Calculated properties

Task: estimate the DFT (r2SCAN) result for Cd3 Nb1 in Pm3̄m.
Answer: mass density 9.16 g/cm³, energy relative to competing phases 105 meV atom⁻¹, cohesive energy of the solid 2.31 eV per atom and density of states at the Fermi energy 0.40 per eV per atom

Task: estimate the DFT (r2SCAN) result for Li5 Pd1 in P6₃22.
Answer: cell volume per atom 15.8 Å3/atom

Q: What does hybrid DFT (HSE06) give for As1 S6 Sb3 in Pmc2₁?
A: The theoretical direct gap Eg^dir is 1.48 eV.

Task: estimate the DFT (r2SCAN) result for B5 Li3 O9 in C2.
Answer: cell volume per atom 12.1 Å3/atom

Task: estimate the DFT (r2SCAN) result for Ba3 Ga4 O9 in C2.
Answer: mass density 4.93 g/cm³, energy relative to competing phases 72 meV atom⁻¹ and cohesive energy of the solid 5.11 eV per atom

Task: estimate the DFT (r2SCAN) result for L12 Mn₃Ge in Pm3̄m.
Answer: maximum local magnetic moment 3.51 Bohr magnetons, magnetization 0.00 T, magnitude of the spin polarization at the Fermi level 0.0 % and energy change from FM to the most stable non-FM ordering -115 meV per magnetic atom
As measured, it has an ordered moment of 0.87 μB (powder, for Mn, saturation magnetisation per Mn). As measured, Mn3Ge (D0_22, I4/mmm) has a saturation magnetisation of 0.09 T (298 K).

Task: estimate the DFT-PBE result for Fe1 Li1 Rh2 in Fm3̄m.
Answer: cell volume per atom 12.8 Å3/atom

Task: estimate the r2SCAN+rVV10 result for As6 Ba3 Mn9 Sb2 in Imm2.
Answer: maximum local magnetic moment 4.23 Bohr magnetons, magnetization 0.12 T and energy change from FM to the most stable non-FM ordering -397 meV per magnetic atom

Task: estimate the DFT-PBE result for lithium orthotellurate (Li₆TeO₆) in R3̄.
Answer: cell volume per atom 10.2 Å3/atom
Measurements on it find a volume of 9.69 Å³/atom (diffraction).

Q: What does DFT (r2SCAN) give for As1 Be1 Hf2 Ru4 in P4/mmm?
A: The mass density is 12.01 g/cm³, the cohesive energy of the solid is 6.07 eV per atom and the density of states at the Fermi energy is 0.54 per eV per atom.

Q: What does r2SCAN+U give for RaLaCoTiO6 in R-3?
A: The theoretical direct gap Eg^dir is 2.58 eV.

Q: What does r2SCAN+U give for MgNiFeO4 in Imma?
A: The cell volume per atom is 10.1 Å3/atom.